Q: What does r2SCAN give for a (011)-oriented orthorhombic Mn2FeAl surface (space group Imm2) (terminated by half a layer of Mn over Mn and Fe and, on the other side, terminated by half a layer of Mn over Al)?
A: The mean surface energy is 2.13 J/m² and the mean tensile surface stress averaged over directions is 1.3 N/m.

Task: estimate the HSE06 result for N on O's site in NaPbB5O9 (space group P21/c) (site 4e at 0.43 0.63 0.73).
Answer: transition level above valence band (0/-1) 1.53 eV and transition level below conduction band (0/-1) 4.42 eV

Q: What does r2SCAN give for a (100)-oriented orthorhombic SrRh5As2 surface (space group Immm) (terminated by SrRh5As2 over SrRh5As2)?
A: The work function is 4.10 eV.

In experiments on Sr2FeO3F (P4/nmm), the volume is 14.05 Å³/atom (293 K, diffraction).
Q: What does r²SCAN+U give for Ruddlesden–Popper Sr2FeO3F?
A: The volume is 14.0 Å³/atom.

Task: estimate the r²SCAN with HSE06 band edges result for Er on Ta's site in B-Ta2O5 (space group C2/c) (remark: further charges may be stable).
Answer: unpaired electrons outside 4f shells (charge 0) 0.00, unpaired electrons outside 4f shells (charge -1) 1 and unpaired electrons outside 4f shells (charge -2) 0.00

Q: What does r²SCAN with HSE06 band edges give for a Pm-for-Zn substitution in monoclinic ordered ZnTe0.5S0.5 (space group Cm) (2a site, fractional coordinates 0.74, 0, 0.2, growth limit where the defect forms most readily)?
A: The formation energy with Fermi level at valence band top (charge +1) is 0.10 eV, the formation energy with Fermi level at valence band top (charge 0) is 2.18 eV and the formation energy with Fermi level at valence band top (charge -1) is 4.35 eV.

Task: estimate the r2SCAN result for a (0001)-oriented rhombohedral YNi3Al9 surface (space group R32) (terminated by half a layer of Al over 3 Al and 3 Ni).
Answer: surface energy 1.59 J/m2

Q: What does r²SCAN with HSE06 band edges give for a Li self-interstitial in β-Li3TaO4?
A: The zero phonon line (hole capture at charge 0) is 4.98 eV, the relaxation energy (hole capture at charge 0) is 1.37 eV, the mean phonon energy (hole capture at charge 0) is 66 meV, the lower bound on the Huang Rhys factor (hole capture at charge 0) is 20.7, the classical barrier to nonradiative capture (hole capture at charge 0) is 2.36 eV and the emission peak if radiative (hole capture at charge 0) is 3.60 eV.

Task: estimate the r²SCAN+rVV10 result for a (100)-oriented monoclinic Sr3Ge2As4 surface (space group P21/c) (terminated by Sr (out of SrGe) over half a layer of As, Ge, 2 Sr, Ge (out of SrGe) and As).
Answer: calculated gap at face 0.12 eV

Task: estimate the r²SCAN+rVV10 with HSE06 band edges result for a Ni-for-Sn substitution in tetragonal BeCdSn2As4 (space group I-4) (2d site at (0, 0.5, 0.75), at the chemical potential limit giving the lowest defect formation energy).
Answer: formation energy with Fermi level at valence band top (charge +2) 2.65 eV, formation energy with Fermi level at valence band top (charge +1) 1.86 eV, formation energy with Fermi level at valence band top (charge 0) 1.69 eV, formation energy with Fermi level at valence band top (charge -1) 2.10 eV, formation energy with Fermi level at valence band top (charge -2) 2.82 eV and formation energy with Fermi level at valence band top (charge -3) 4.27 eV

Q: What does r²SCAN with HSE06 band edges give for the Ba vacancy in tetragonal BaSm2PtO5 (space group P4/mbm) (remark: further charges may be stable; 4f levels left out)?
A: The transition level above valence band (-1/-2) is 0.84 eV and the transition level below conduction band (-1/-2) is 3.06 eV.

Q: What does r²SCAN with HSE06 band edges give for a La-for-Sr substitution in rhombohedral SrTiO3 (space group R-3c) (at the defect's most favorable μ limit) (remark: By its imaginary polar vibration the perfect crystal would distort at 0 K, and these numbers are for the undistorted form)?
A: The formation energy with Fermi level in mid gap is -1.56 eV.

Q: What does r²SCAN+rVV10 with HSE06 band edges give for an Ag self-interstitial in tetragonal AgIn5Se8 (space group P-42m) (at the defect's most favorable μ limit)?
A: The formation energy with Fermi level at valence band top (charge +2) is -0.43 eV, the formation energy with Fermi level at valence band top (charge +1) is -0.81 eV and the formation energy with Fermi level at valence band top (charge 0) is 0.36 eV.

Task: estimate the r2SCAN result for a (100)-oriented cubic Rh2CuGe surface (space group Fm-3m) (terminated by half a layer of Rh over CuGe).
Answer: surface energy 2.22 J/m2

Task: estimate the r2SCAN result for a (01-12)-oriented rhombohedral In5Bi surface (space group R32) (terminated by InBi over In).
Answer: work function 4.06 eV

Q: What does r2SCAN give for the (100) surface of CsBC3BrF9 (space group P213) (ending in F over 2 F, F and CF)?
A: The surface energy is 0.06 J/m2.